DFT results

## Pd2Au3AgIn3 (P-62m)
DFT-LDA results
remark: doubtful
near-Fermi-level density of states (DOS, window half-width ≈ 0.2 eV): 0.367 states/eV per atom

## C2H8Cl2N4Se2Zn (P-1)
optB88-vdW results
remark: doubtful: it includes the strain energy of another functional's geometry
ΔHf: -0.4 eV/atom

## W3Zr2Nb3 (Immm)
r²SCAN results
elastic Debye temperature θD: 247.2 K

## montroydite (HgO) (Pnma)
rev-vdW-DF2 results
mh* (harmonic average over directions): 1.270 m_e

## ZnLi2SiS2Te2 (C2)
HSE12s results
calculated band-gap energy: 2.7 eV

## CoHf4Se8 (C2/m)
AM05 results
near-Fermi-level density of states (DOS, window half-width ≈ 0.4 eV): 0.412 states/eV per atom
spin polarisation in the vicinity of the Fermi level: -39.76 %
largest atomic spin magnetic moment: 1.626 μ_B

## ordered Mg0.25Cd0.5Hg0.25Se (P3m1)
HSE results
volume: 28 Å3/atom

## Cd3Zn3SSe5 (Cm)
HSE results
calculated minimum direct energy gap: 1.960 eV

## FeSc2SrO6 (R-3)
CHGNet 0.3.0 (machine-learned potential) results
lowest optical-branch frequency at the BZ center (negative for an imaginary mode): 63.77 1/cm

## MoTa2Ti (Immm)
r²SCAN results
volume: 17 Å3/atom

## NbTlOBr4 (C2)
rev-vdW-DF2 results
mh* (harmonic average over directions): 0.574 m_e

## C2H4N2Se2 (P2_1/c)
HSE06+D3(BJ) results
calculated band-gap energy: 2.5 eV

## Al5InN6 (P3m1)
r²SCAN results
effective mass of electrons: 0.43 m_e

## PbSn3Nb2 (Fdd2)
r2SCAN+rVV10 results
remark: doubtful: it includes the strain energy of another functional's geometry
ΔHf: -0.1 eV/atom

## ferroelectric LiTaO3 (R3c), -1% uniaxial strain along [1-100]
HSE results
effective mass of electrons: 0.96 m_e

## Hg3SeTe2 (I-4m2), at 6 GPa
PBEsol+D3(BJ) results
volume: 29 Å3/atom

## Hf5Pd (Cmmm), -0.5% uniaxial strain along [100]
r²SCAN results
near-Fermi-level density of states (DOS, window half-width ≈ 0.2 eV): 1.073 states/eV per atom
strain-induced change in total energy: 0.181 meV atom⁻¹
uniaxial tensile stress (negative in compression): -0.660 GPa

## CuAgCo5 (I4mm)
GGA-PBEsol results
volume: 12 Å3/atom

## Ta7Ge (Pm-3), on the lattice of V7Ge
r²SCAN results
compression modulus: 527 GPa

## AlMn4Ti (F-43m), -4.5% biaxial strain in the (111) plane
rSCAN results
volume: 11 Å3/atom

## Sc5AsTe4 (Immm)
MACE-MPA-0 (machine-learned potential) results
volume: 25 Å3/atom

## PtCs2F6 (Fm-3m)
GGA-PBEsol results
effective mass of electrons: 2.55 m_e

## GaYCO (R-3m)
SCAN+rVV10 results
volume: 14 Å3/atom

## ordered Ba0.5Sr0.5TiO3 (P4/mmm), +1.6% biaxial strain in the (001) plane
PET-OMat-S (machine-learned potential) results
strain-induced change in total energy: 6.216 meV atom⁻¹
avg. in-plane stress (+ = tension): 4.753 GPa

## MoO3-II
r2SCAN+rVV10 results
volume: 12 Å3/atom
measured: MoO3 (Pnma): volume 12.69 Å³/atom (diffraction)

## SnAl2GeP4 (Fmm2)
r²SCAN results
a: 7.714 Å
length of lattice vector b: 9.130 Å
unit-cell edge length c: 9.663 Å
crystallographic density Dx: 3.604 g cm⁻³
average distance from each atom to its closest neighbor: 2.378 Å

## CuCaAs (P-6m2)
PET-OMAD-S (machine-learned potential) results
G_VRH: 39.44 GPa
Young's modulus (Voigt–Reuss–Hill average): 98.60 GPa
elastic tensor component C11: 159.0 GPa
elastic tensor component C12: 53.40 GPa
elastic tensor component C13: 26.60 GPa
elastic tensor component C33: 91.13 GPa

## FeCN2 (P-6m2)
GGA-PBEsol results
volume: 10 Å3/atom
measured: FeCN2 (P63/mmc): volume 10.87 Å³/atom (293 K, diffraction)

## C12H12N2Te2 (P-1), at 4 GPa
HSE06+D3(BJ) results
remark: doubtful: the cell isn't fully relaxed
effective mass of electrons: 0.75 m_e

## Y3ZnGa2 (I4/mmm), -1.5% biaxial strain in the (001) plane
r²SCAN results
a: 4.959 Å
unit-cell edge length c: 21.78 Å
crystallographic density Dx: 5.847 g cm⁻³
average distance from each atom to its closest neighbor: 3.059 Å
smallest first-neighbour distance of yttrium: 3.047 Å
longest center-to-vertex distance in the Y coordination polyhedron: 3.096 Å

## Y5P4S (Immm)
GGA-PBEsol results
near-Fermi-level density of states (DOS, window half-width ≈ 0.2 eV): 0.177 states/eV per atom
G_VRH: 64.39 GPa
Young's modulus (Voigt–Reuss–Hill average): 157.2 GPa
Poisson's ratio from the Hill-averaged bulk and shear moduli: 0.221
longitudinal wave velocity of the polycrystalline aggregate: 6.255 km s⁻¹
isotropic aggregate VS: 3.744 km s⁻¹

## Te (R-3), at 2 GPa
PBEsol+D3 results
calculated band-gap energy: 0.3 eV
measured: Te (hexagonal, P3121) at ambient pressure: band gap 0.32 eV (electrical conductivity)